hexagonal close-packed titanium | vdW-DF2 | DOS within ~0.2 eV of E_F 1.155 states/eV per atom | average v_F 2.433 10⁵ m/s
zincblende gallium(III) antimonide, [001] axis strained uniaxially by +2% | PW91 | energy relative to the unstrained structure 1.863 meV per atom | uniaxial stress (+ tensile, − compressive) 1.112 GPa
hexagonal diamond elemental silicon | DFT-PBEsol | density 2.325 g cm⁻³ | average nearest-neighbor distance 2.349 Å | a-axis length 3.827 Å | lattice constant c 6.326 Å | mean distance between the silicon site and the 4 closest atoms 2.353 Å [experimental value: a = 3.8, c = 6.28 Å (δ-Si, α-La type, decompressed from β-Si); Si (phase not stated): density = 2.33 g/cm³ (77 K)]
platinum (Pt) (Fm-3m, cubic), sheared by +2.4% between the [110] and [001] axes | DFT-r2SCAN | EPC constant λ 0.686 | mean free path l_e of conduction electrons at 300 K 5.167 nm [experimental value: unstrained Pt (Fm-3m): electron–phonon coupling constant = 0.6 (empirical, from tunnelling, Tc and specific heat)]
cubic BaF2 (Fm-3m), at 4 GPa | DFT-PBEsol | isotropic Poisson ratio (VRH) 0.353 | polycrystalline longitudinal sound velocity 4.671 km s⁻¹ | transverse acoustic velocity v_T in polycrystalline form 2.229 km s⁻¹ | θ_D^el 283.9 K [experimental value: BaF2 (Fm-3m) at ambient pressure: Poisson's ratio = 0.307 (298 K, Hill average of single-crystal elastic constants), Debye temperature = 282 K (from elastic constants, ultrasonic elastic constants at low temperature); BaF2 (fluorite, Fm-3m) at ambient pressure: longitudinal speed of sound = 4.35 km/s (polycrystal), transverse speed of sound = 2.284 km/s (298 K, Hill average, pulse superposition)]
antifluorite dirubidium selenide | DFT-PBEsol | volume 42.0 Å^3/atom [experimental value: volume = 42.97 Å³/atom (diffraction)]
half-Heusler YNiBi (F-43m) | PET-OMAD-S (machine-learned potential) | volume 21.8 Å^3/atom
Pb4Te3S (Pm-3m) | DFT-PBEsol (remark: doubtful) | highest Γ-point phonon frequency of the simulation cell 95.86 1/cm
NbTaW2 (Cmm2) | DFT-PBE | DOS within ~0.2 eV of E_F 0.658 states/eV per atom | average v_F 5.910 10⁵ m/s
TaNb2CN2 (P-6m2, hexagonal) | DFT-r2SCAN | single-crystal elastic constant C33 813.1 GPa | single-crystal elastic constant C44 169.1 GPa | Drude plasma energy ħω_p averaged over directions 3.968 eV | intraband plasma energy for polarisation parallel to the basal plane 4.730 eV | orientationally averaged ρλ figure of merit 14.41 10⁻¹⁶ Ω m² | ab-plane ρ × λ 10.27 10⁻¹⁶ Ω m²
B1 rubidium chloride | DFT-PBEsol | VRH shear modulus G 8.44 GPa | E_VRH 21.67 GPa | single-crystal elastic constant C11 39.37 GPa | single-crystal elastic constant C12 5.39 GPa | single-crystal elastic constant C44 5.07 GPa [experimental value: shear modulus = 7.8 GPa, Young's modulus = 19 GPa (polycrystal, 298 K), C11 = 36.1 GPa (cubic, 298 K), C12 = 6.1 GPa (rock salt, single crystal), C44 = 4.65 GPa (NaCl structure, single crystal, 298 K, adiabatic, ultrasonic)]
layered perovskite distrontium titanate, ε_biax = -3% in the (001) plane | WC | calculated direct band gap 2.264 eV
NaCl-type strontium monosulfide, ε_biax = +3% in the (111) plane | DFT-PBEsol (remark: without LO-TO splitting) | highest-frequency Γ mode without LO–TO splitting 172 1/cm [experimental value: unstrained SrS (Fm-3m): zone-centre TO phonon = 185 cm⁻¹]
trilithium arsenide (Li3As) (P63/mmc, hexagonal) | GW (G₀W₀@PBE) | calculated direct band gap 2.633 eV
ordered In0.5Ga0.5N (R-3m, rhombohedral), [0001] axis strained uniaxially by +1% | DFT-PBEsol | VRH shear modulus G 93.14 GPa | E_VRH 241.2 GPa | single-crystal elastic constant C11 332.6 GPa | single-crystal elastic constant C12 165.2 GPa | single-crystal elastic constant C13 88.63 GPa
Hf2MoTiN4 (I4/mmm), on the lattice of Hf2ZrTiN4 | DFT-PBEsol | DOS within ~0.2 eV of E_F 0.607 states/eV per atom
VNb2CN2 (I4/mmm, tetragonal) | PET-MAD-S 1.6 (machine-learned potential) | formation energy from the elements -1.01 eV atom⁻¹
LaLiSi3 (I4mm, tetragonal) | DFT-PBEsol | lowest Γ-point phonon frequency excluding acoustic modes (imaginary reported as negative) -66.41 1/cm
vacancy-ordered double perovskite cesium hexachlorostannate(IV), (001) in-plane biaxial strain of +1%, no out-of-plane cell relaxation | DFT (LDA) | electron band mass 0.57 m0
TiBr2 (Fm-3m) | CHGNet 0.3.0 (machine-learned potential) | volume 25.3 Å^3/atom
nickeline (nickel monoarsenide) | DFT (LDA) | DOS within ~0.2 eV of E_F 0.540 states/eV per atom | average v_F 5.917 10⁵ m/s
HgAl2C2 (P-3m1, trigonal) | DFT-r2SCAN | volume 13.2 Å^3/atom
bcc elemental lead | PET-OMat-S (machine-learned potential) | volume 31.6 Å^3/atom [experimental value: Pb (Fm-3m): volume = 30.32 Å³/atom (diffraction)]
NbW (Pm-3m, cubic) | DFT-PBE | DOS within ~0.4 eV of E_F 0.680 states/eV per atom | alloy formation energy referenced to the Im-3m phases of niobium and tungsten -43.93 meV per atom
SnCdTe2 (P-4m2, tetragonal) | DFT-PBEsol (remark: doubtful: the gap is so narrow that the bands may be crossed or inverted) | calculated energy band gap 0.10 eV
cubic zinc monoselenide, [001] axis strained uniaxially by -0.8% | DFT-HSE06 | calculated energy band gap 2.50 eV [experimental value: unstrained ZnSe (zincblende, F-43m): band gap = 2.67 eV]
ordered Sn0.5Ge0.25Si0.25 (P-4m2, tetragonal), ε_biax = +1.2% in the (001) plane | DFT-PBEsol | single-crystal elastic constant C44 41.50 GPa | energy relative to the unstrained structure 2.113 meV per atom | direction-averaged in-plane stress σ_ip (positive for tension) 1.048 GPa | isotropic Poisson ratio (VRH) 0.237 | polycrystalline longitudinal sound velocity 4.455 km s⁻¹ | transverse acoustic velocity v_T in polycrystalline form 2.615 km s⁻¹
3C-SiC (F-43m), at 20 GPa | DFT-PBE | electron band mass 0.29 m0 [experimental value: SiC (cubic, F-43m) at ambient pressure: electron mass = 0.345 m_e (average mass at X valley)]
SrGaGeH (P3m1, trigonal), ε_biax = +0.5% in the (0001) plane | DFT-PBEsol | bulk modulus B 51 GPa
barium monosilicide (BaSi) (Cmcm, orthorhombic) | DFT-r2SCAN | DOS within ~0.2 eV of E_F 0.244 states/eV per atom
hcp osmium, sheared by +2.25% between the [0001] and [1-100] axes | DFT-r2SCAN | DOS within ~0.2 eV of E_F 0.577 states/eV per atom | average v_F 8.158 10⁵ m/s | Drude plasma energy ħω_p averaged over directions 8.624 eV | orientationally averaged ρλ figure of merit 5.546 10⁻¹⁶ Ω m² | energy relative to the unstrained structure 5.967 meV per atom | shear component of the stress tensor 6.056 GPa
B4PN3 (P-43m, cubic) | DFT-PBE | formation energy from the elements -0.53 eV atom⁻¹